Calculated properties

Calculations on intermetallic MoPt2 (space group Immm) ((010) in-plane biaxial strain of +2%, no out-of-plane cell relaxation) with PBEsol yield a computed band gap of 0.00 eV.
With LDA, we obtain for strontium dioxide (SrO2) (space group Pnma) (biaxial ε∥ = +0.5%, (010) plane) a computed band gap of 2.37 eV.
With HSE06, we obtain for intermetallic Mg3Y2Lu2Co2 (space group Pm) a computed band gap of 0.00 eV.
With DD-RSH-CAM, we obtain for strontium orthoplumbate (Sr2PbO4) (space group I4/mmm) a computed band gap of 3.54 eV. Experimentally, Sr2PbO4 (Pbam) has an optical gap of 1.75 eV (roughly, at room temperature, by diffuse reflectance, on a powder).
With HSE06, we obtain for nickel tantalate (NiTa2O6) (space group P-421m) a computed band gap of 4.32 eV.
With vdW-DF-C09, we obtain for HgCd4Se2Te3 (space group R3m) a computed band gap of 0.00 eV.
With TPSSh, we obtain for AgNCO (space group P21/m) (at p = 4.5 GPa) a computed band gap of 4.00 eV.
Calculations on Li2In2Te3S (space group C2) with GW (G0W0@r²SCAN) yield a computed band gap of 2.64 eV.